Simulation summary

| Compound | Symmetry | System | experimental value | Theory | Remark | Result |
|---|---|---|---|---|---|---|
| Ba2Lu2O5 | P4/mmm | at 20 GPa | - | PBEsol | - | bulk modulus K 177 GPa |
| fergusonite LaNbO4 | C2/c | +0.75% shear, axes [100] and [010] | - | PBEsol | doubtful | conduction-band effective mass 1.22 m₀ |
| C8H6O2 | P2_1/c | - | - | HSE06+D3 | - | average distance from the O site to its 2 nearest neighbors 1.361 Å |
| Au2 Ba3 P4 Zn2 | P-3m1 | -3% (0001) biaxial strain | - | optPBE-vdW | doubtful | strain energy per atom 16.72 meV per atom |
| As1 O3 Sc1 | R3m | - | - | r2SCAN+D3(BJ) | without LO-TO splitting | maximum zone-center phonon frequency (no LO-TO splitting) 756 cm-1 |
| Co2 Hf1 Mg1 | Fm-3m | - | - | WC | - | atomic volume 13.9 Å3/atom |
| Cu1 Ni2 Sn1 | Fm-3m | uniaxial [001] strain of +1.5% | - | LDA | - | DOS near E_F (about ±0.2 eV) 0.541 states/eV per atom; average v_F 6.221 10⁵ m/s |
| C1 Se2 | Pa-3 | under 3 GPa | - | GAM | - | calculated VBM–CBM gap 2.00 eV |
| B2 Ca1 S6 Y1 | R-3 | - | - | r²SCAN | - | formation energy -1.20 eV/atom |
| Ag2 Al2 S3 Te1 | C2 | uniaxial [001] strain of +0.8% | - | MS-PBEl | - | conduction-band effective mass 0.22 m₀ |
| Hf1 Nb1 Pt1 S6 | P3m1 | -4.5% (0001) biaxial strain | - | TASK | - | DOS near E_F (about ±0.2 eV) 0.217 states/eV per atom |
| Fe3CoPtNi7 | Pmmm | +0.5% biaxial strain in the (001) plane | - | HSE12s | - | magnetic moment 1.55 Bohr magnetons per atom |
| Nb1 Ru3 Ta1 W1 | P4mm | - | - | r²SCAN | - | atomic volume 15.6 Å3/atom |
| Cd1 Cs4 Mg1 Sn2 | C2/m | - | - | r2SCAN+rVV10 | - | calculated VBM–CBM gap 0.44 eV |
| Si3Ge5O16 | P1 | at 6 GPa | - | rigid-ion Morse (force field) | - | atomic volume 12.3 Å3/atom |
| C4H7I2NS2 | Cc | uniaxial [010] strain of +1.6% | - | PBEsol | - | calculated VBM–CBM gap 2.25 eV |
| beta-Cr2N | P-31m | - | volume 9.97 Å³/atom (diffraction) | PBEsol | - | atomic volume 9.3 Å3/atom |
| NaC9H7O7 | P-1 | uniaxial [001] strain of -1% | - | PBEsol | doubtful: two programs disagree under PBEsol | conduction-band effective mass 6.47 m₀ |
| Si2 W1 Zr2 | P4/mbm | +0.8% (001) biaxial strain | - | PBEsol | - | atomic volume 16.8 Å3/atom |
| Ca4 Se5 Zn1 | R-3m | - | - | PET-MAD-S 1.6 (machine-learned potential) | - | formation energy -1.94 eV/atom |
| Ca1 S3 Sb1 | R-3 | - | - | HSE06+D3(BJ) | - | calculated direct gap E_g,dir 2.636 eV |
| Ge4RuP4 | P1 | -2.25% uniaxial strain along [100] | - | PBEsol | - | atomic volume 17.8 Å3/atom |
| Mg1 Na2 S3 Se1 Zr1 | Pm | - | - | PBEsol | without LO-TO splitting | maximum zone-center phonon frequency (no LO-TO splitting) 320 cm-1 |
| Al5 As1 Ga1 N5 | P1 | - | - | HSE06 | - | crystal density 3.990 g/cc; average nearest-neighbor distance 1.942 Å; lattice constant a 4.610 Å; cell length b 5.592 Å; c lattice constant 6.503 Å; average distance from the N site to its 4 nearest neighbors 1.942 Å |